Computed values

* HfZrGe$_2$O$_8$ [I$\bar{4}$], -1% uniaxial strain along [110]: HSE06@PBE calculated minimum direct energy gap 6.064 eV
* SnCSi$_6$ [P$\bar{4}$2m], +2.25% uniaxial strain along [001], other dimensions held: RPBE energy relative to the unstrained structure 3.948 meV/atom, uniaxial stress σ (positive in tension) 2.970 GPa
* TaNb$_3$C$_2$N$_2$ [I4/mmm], -1.5% biaxial strain in the (001) plane: DFT (PBE) electronic density of states near the Fermi level (within about 0.2 eV) 0.399 states/eV per atom
* Lu2FeC4 [Ibam]: DFT (PBE) atomic volume 12.2 Å³ per atom
* InGaSe$_2$ [P4/mmm], +3% biaxial strain in the (001) plane: SCAN electronic density of states near the Fermi level (within about 0.2 eV) 0.383 states/eV per atom, mean in-plane stress (negative in compression) 1.957 GPa
* Mo3VS7Se [P3m1], -1.5% biaxial strain in the (0001) plane: rev-vdW-DF2 net magnetic moment μ 0.06 μ_B/atom
* CuMgO2 [P4/mmm, tetragonal]: DFT (PBE) ΔH$_f$ -1.61 eV per atom
* BaPbHf$_2$O$_6$ [P4/mmm]: WC (remark: doubtful) hole effective mass (harmonic mean over directions) 1.698 m_e
* HfZrSe$_4$, two-dimensional (2D) nanosheet: DFT (PBE) IP 5.46 eV
* vacancy-ordered double perovskite K2PtBr6 [Fm-3m], +3% biaxial strain in the (001) plane, other dimensions held: DFT (PBEsol) energy relative to the unstrained structure 6.897 meV/atom, mean in-plane stress (negative in compression) 1.158 GPa
* KI [Fm-3m]: DFT (r2SCAN) calculated minimum direct energy gap 4.576 eV [experimental value: band gap 6.2 eV (B1 (NaCl-type))]
* PbBi2Te4, sheet: DFT (PBEsol) EA 4.55 eV
* Ni2CuSn [Ama2]: DFT (PBEsol) atomic volume 12.8 Å³ per atom [experimental value: Ni2CuSn (Fm-3m): volume 13.05 Å³/atom (diffraction)]
* D022 TiAl$_3$: EAM (force field) (remark: doubtful: it relaxed to a cell whose proportions differ from the given one's by over 8%; without LO-TO splitting) highest Γ-point phonon frequency 286 cm^-1
* CuGaW$_2$O$_8$ [P2], +1% biaxial strain in the (010) plane: DFT (PBE) maximum first-shell Ga–neighbour separation r$_{max}$ 2.071 Å, lattice strain perpendicular to the (010) planes -0.983 %
* Ti5Nb2N7 [C2/m], +2.25% biaxial strain in the (010) plane: DFT (r2SCAN) electronic density of states near the Fermi level (within about 0.4 eV) 0.449 states/eV per atom